Task: estimate the revTPSS result for rhombohedral Au₃Be₄ (space group No. 148).
Answer: cell volume per atom 12 Å^3/atom

Task: estimate the r2SCAN+rVV10 result for orthorhombic SnS (tin monosulfide) (space group No. 29).
Answer: cell volume per atom 27 Å^3/atom
In the lab, SnS (Pnma) shows a volume of 24.31 Å³/atom (diffraction).

Q: What does r2SCAN+rVV10 give for rhombohedral NOF₃ (trifluoramine oxide) (space group No. 160)?
A: The cell volume per atom is 14 Å^3/atom.

Task: estimate the r2SCAN meta-GGA result for L12 Ni₃Pt.
Answer: cell volume per atom 12 Å^3/atom

Q: What does r2SCANh give for rhombohedral CaY₂ReIrH₁₂ (space group No. 160)?
A: The cell volume per atom is 10 Å^3/atom.

Task: estimate the r2SCANh result for MgAlON (space group I41md).
Answer: cell volume per atom 9 Å^3/atom

Task: estimate the r2SCAN meta-GGA result for AlGe2As (space group Pmm2).
Answer: cell volume per atom 23 Å^3/atom

Q: What does r2SCAN+rVV10 give for hexagonal Pb₃Se₂S (space group No. 194)?
A: The cell volume per atom is 28 Å^3/atom.

Q: What does r2SCAN meta-GGA give for orthorhombic Al₁₅Si₃P₁₁ (space group No. 25)?
A: The cell volume per atom is 21 Å^3/atom.

Task: estimate the r2SCAN meta-GGA result for monoclinic Ba₆Hf₅TiO₁₈ (space group No. 12).
Answer: cell volume per atom 14 Å^3/atom

Q: What does r2SCAN meta-GGA give for orthorhombic Be₂NiO₃ (space group No. 36)?
A: The cell volume per atom is 8 Å^3/atom.

Task: estimate the vdW-DF3-opt2 result for α-arsenic telluride (space group No. 12).
Answer: cell volume per atom 29 Å^3/atom
When it is measured, the volume is 28.45 Å³/atom (diffraction).

Q: What does r2SCAN+rVV10 give for rhombohedral LiZnTiWO₆ (space group No. 146)?
A: The cell volume per atom is 10 Å^3/atom.

Q: What does r2SCAN meta-GGA give for tetragonal ordered Ta₀.₅Nb₂.₅Sn (space group No. 123)?
A: The cell volume per atom is 19 Å^3/atom.

Q: What does r2SCAN meta-GGA give for orthorhombic NaLi₂PO₄ (space group No. 31)?
A: The cell volume per atom is 10 Å^3/atom.
As measured, NaLi2PO4 (Pnma) has a volume of 10.57 Å³/atom (diffraction).

Task: estimate the r2SCAN meta-GGA result for orthorhombic Ca₂Ni₂Cd (space group No. 71).
Answer: cell volume per atom 20 Å^3/atom

Q: What does r2SCAN+rVV10 give for Sr2CuSi (space group R3m)?
A: The cell volume per atom is 31 Å^3/atom.

Task: estimate the r2SCAN0 result for rhombohedral BaHf(BO₃)₂ (space group No. 148).
Answer: cell volume per atom 13 Å^3/atom
When BaHf(BO3)2 (R3c) is measured, the volume is 13.00 Å³/atom (295 K, diffraction).

Q: What does r2SCAN meta-GGA give for cubic LiY₃S₄ (space group No. 221)?
A: The cell volume per atom is 21 Å^3/atom.

Q: What does r2SCAN meta-GGA give for hexagonal Nb₂W₂AlC₃ (space group No. 194)?
A: The cell volume per atom is 12 Å^3/atom.

Task: estimate the r2SCAN+rVV10 result for tetragonal Zn₂SnS₂Cl₄ (space group No. 137).
Answer: cell volume per atom 24 Å^3/atom

Q: What does r2SCAN meta-GGA give for monoclinic Y₃Zn₂Al₂Ge₄As (space group No. 10)?
A: The cell volume per atom is 21 Å^3/atom.

Task: estimate the r2SCAN+rVV10 result for monoclinic Na₃SrNiBi₅ (space group No. 11).
Answer: cell volume per atom 27 Å^3/atom

Q: What does r2SCAN+rVV10 give for monoclinic Te₅S (space group No. 5)?
A: The cell volume per atom is 32 Å^3/atom.

Task: estimate the HSE06 hybrid DFT result for InP8N14 (space group Pmm2).
Answer: cell volume per atom 13 Å^3/atom

Q: What does r2SCAN meta-GGA give for BaYbF4 (space group I41/amd)?
A: The cell volume per atom is 17 Å^3/atom.

Task: estimate the r2SCAN+rVV10 result for hexagonal MgTeS₃ (space group No. 173).
Answer: cell volume per atom 24 Å^3/atom

Task: estimate the r2SCAN meta-GGA result for cubic Ba₂MgIrO₆ (space group No. 225).
Answer: cell volume per atom 13 Å^3/atom

Task: estimate the r2SCAN meta-GGA result for rhombohedral MnCo₄ (space group No. 166).
Answer: cell volume per atom 11 Å^3/atom

Q: What does r2SCAN meta-GGA give for cubic Mg₂Zr₆N₇H (space group No. 225)?
A: The cell volume per atom is 12 Å^3/atom.

Task: estimate the r2SCAN meta-GGA result for tetragonal Mn₅FeAs₂Se₂ (space group No. 99).
Answer: cell volume per atom 19 Å^3/atom

Task: estimate the r2SCAN+U result for AlMo(BO3)2 (space group R-3).
Answer: cell volume per atom 9 Å^3/atom